Computed values

Crystal & Space group & System & experiment & Method & Remark & Calculated bandgap [eV] \\
\hline
Co3Zn2B2 & Cmmm & spins ferromagnetic & - & r2SCAN & - & 0.0 \\
YSb₂O₄Cl & P4/mmm & - & - & BLYP+U & - & 1.1 \\
α-N & Pa3̄ & under an applied pressure of 0.5 GPa & N2 (Pa-3): optical gap 8.5 eV (film, 6 K, VUV absorption) & HSE06+D3 & doubtful: the pseudopotential, basis or grid may have caused an error & 9.4 \\
Ag₂SiTe₃ & Cm & under +4.5% shear between [100] and [010] & - & HSE06 & - & 0.0 \\
Rb4IrS4 & C2/m & on the lattice of Cs4IrS4 & - & PBEsol & - & 0.0 \\
SrLa₃Mg₄ & Cmmm & - & - & r2SCAN+SOC & - & 0.0 \\
InAl₃As₂P₂ & P3m1 & [112̄0] axis strained uniaxially by -0.5% & - & OFR2 & - & 1.6 \\
NaVBr₆ & F4̄3m & - & - & GW (G₀W₀@r2SCAN) & - & 1.6 \\
C₃H₅NSe₂ & P1̄ & - & - & r2SCAN+D3(BJ) & - & 2.9 \\
MgHgBe₂Te₄ & R3m & - & - & PBEsol & - & 0.9 \\
LiTaI₆ & C2/m & - & - & HSE06+D3 & - & 1.5 \\
In₃AlP₄ & R3̄m & [0001] axis strained uniaxially by -3% & In3AlP4 (alloy, P63mc): band gap 2.05 eV (nanostructure, 300 K, cathodoluminescence) & HSE06 & - & 0.0 \\
Ta7Cr & I4/mmm & - & - & HSE06 & - & 0.0 \\
TiTa₂NbS₈ & P2/m & under +5.4% shear between [100] and [001] & - & HSE06+D3(BJ) & - & 0.0 \\
Pt & Im-3m & - & Pt (Fm-3m): band gap 0 eV (a metal, no gap) & r2SCAN & - & 0.0 \\
NiVO4 & P2/c & at 1.5 GPa & - & r2SCAN & - & 0.0 \\
Mn3Pt2Fe3 & R-3m & at 3 GPa & - & r2SCAN & not the ground state & 0.0 \\
Sn2PtS3Se3 & P3m1 & -1% uniaxial strain along [1-100] & - & TPSSh & - & 0.9 \\
TlYbBr₃ & Pm3̄m & fixed CsYbBr₃ cell & - & r2SCAN & 4f levels left out & 3.7 \\
Ga6Al2Se5S3 & P3m1 & at 1 GPa & - & GW (G₀W₀@r2SCAN) & - & 1.9 \\
Cs₃Rb₃Bi₂ & P3m1 & ε_biax = -1.6% in the (0001) plane & - & vdW-DF2 & - & 0.0 \\
Ag4Cl2IBr & Ama2 & - & - & r2SCAN0 & - & 3.2 \\
L11 PtCu & R-3m & +0.8% biaxial strain in the (10-10) plane & - & r2SCAN & - & 0.0 \\
Ti₅NbCo₆ & Immm & - & - & HSE06 & - & 0.0 \\
Ag₃PS₄ & Pmn2₁ & [010] axis strained uniaxially by -1.2% & unstrained Ag3PS4 (Pmn21): band gap 2.43 eV (powder, diffuse reflectance) & r2SCAN & - & 1.5 \\
Ag₃Te₆BrCl₂ & P1 & - & - & HSE06 & - & 0.0 \\
Sr₂PbS₃ & Immm & - & - & DD-r2SCANH & - & 3.4 \\
Cr2Pd3Pt5 & Pm & no spin & - & vdW-DF2 & - & 0.0 \\
Sn2Ta2O7 & C2/m & +1% biaxial strain in the (001) plane & - & LDA & - & 1.8 \\
Sc6SnGeS4 & C2/m & - & - & HSE06 & - & 0.0 \\
Ti₆RuCu & I4/mmm & - & - & PBEsol & - & 0.0 \\
TiMo & C2/m & - & - & PBEsol & - & 0.0 \\